Simulation summary

crystal, space group, system, measured, method, remark, result
Mg4SeO3, Pm-3m, -, -, DFT-PBEsol, -, extinction coefficient at 193 nm 1.049; long-wavelength refractive index (mean over directions) 2.049; birefringence (extraordinary less ordinary index) 0.000
Pt3In2, P63/mmc, "Ta incorporated on the In sublattice (Ta_In) (site 2 of 3), 1 of 16 replaced", -, DFT (r2SCAN), -, lattice constant a 5.609 Å; lattice constant c 13.82 Å; mean distance from the doped site to its 6 nearest neighbours 2.654 Å; change in volume per atom -0.146 %
Y4Au5In(110), P4/mmm, 7.5-Å-thick slab, -, DFT-PBEsol, -, surface energy 0.99 J/m2
double perovskite Ba2MoNiO6, -, "neutral antisite Mo on the Ni sublattice (Mo_Ni), 40-atom simulation cell, with respect to the elemental phases", -, r2SCAN+rVV10, not the ground state, formation energy -1.09 eV
fergusonite YNbO4, C2/c, "Te incorporated on the Nb sublattice (Te_Nb), 1 of 8 replaced", "YNbO4 (C2/c): optical gap 4.4 eV (at an unstated temperature, from Tauc plots of transmittance, on a single crystal)", r2SCAN+D3(BJ), -, theoretical widest gap near the Fermi level 1.898 eV; theoretical gap between filled and empty levels 0.719 eV
In3Al5N6P2, P3m1, "neutral antisite Al on the In sublattice (Al_In) (site 2 of 3), 64-atom simulation cell, with respect to the elemental phases", -, vdW-DF2, doubtful: it includes the strain energy of another functional's geometry, formation energy -4.07 eV
Ag2ZrCl6(0001), R-3, 5.8-Å-thick slab, -, DFT-PBEsol, -, ionization energy 6.78 eV
CaZnSbH, R-3m, "Te substituting for Sb, 1 in 8", -, DFT (r2SCAN), -, substitution energy 0.20 eV